Computed values

LiNbO2 (P63/mmc) (+3% uniaxial strain along [11-20]) was studied in MN12-SX, where its calculated smallest direct gap equals 2.200 eV.
Within DD-r2SCANH, orthorhombic In3GaP3As (#38) is found to have a calculated smallest direct gap of 1.315 eV.
Within HSE06, orthorhombic Hf2N2Te (#71) is found to have a calculated smallest direct gap of 1.589 eV.
Al6AsP3Sb2 (P1) was studied in r²SCAN, where its calculated smallest direct gap equals 1.105 eV.
Within r²SCAN, rhombohedral GaAl3P3As (#160) is found to have a calculated smallest direct gap of 2.199 eV.
Cu2HgSnTe4 (I-42m) was studied in HSE06, where its calculated smallest direct gap equals 0.437 eV.
Within r²SCAN, trigonal Cs3NaMoWO8 (#156) (+1% biaxial strain in the (0001) plane, other dimensions held) is found to have a calculated smallest direct gap of 5.126 eV.
Within HSE06, rhombohedral Rb4BeAs2 (#166) (on the lattice of Cs4BeAs2) is found to have a calculated smallest direct gap of 1.126 eV.
Within HSE06, rhombohedral Hf2Pt2GeSn (#160) is found to have a calculated smallest direct gap of 1.982 eV.
SrAl2Ge2O8 (P-3) was studied in DD-RSH-CAM, where its calculated smallest direct gap equals 8.576 eV.
Within HSE06+D3, orthorhombic PSF3 (#31) (at 1.5 GPa) is found to have a calculated smallest direct gap of 6.197 eV.
Within HSE06+D3(BJ), monoclinic SO3 (#14) is found to have a calculated smallest direct gap of 7.851 eV.
Within PBEsol0, tetragonal ZrCl4 (#121) is found to have a calculated smallest direct gap of 6.656 eV.
rhombohedral Ba2SeTe (#166) (on the lattice of Pb2SeTe) was studied in HSEsol, where its calculated smallest direct gap equals 1.880 eV.
Within EV93, tetragonal SiGe3O8 (#81) (+2.4% biaxial strain in the (001) plane) is found to have a calculated smallest direct gap of 4.617 eV.
Measurements on unstrained GeO2 (rutile, P42/mnm) find a band gap of 4.68 eV (10 K, optical absorption). Within HSE06, β-cristobalite-type GeO2 (#122) (+2.4% uniaxial strain along [001], other dimensions held) is found to have a calculated smallest direct gap of 5.919 eV, an energy relative to the unstrained cell of 1.364 meV/atom and a uniaxial stress, positive in tension of 1.455 GPa.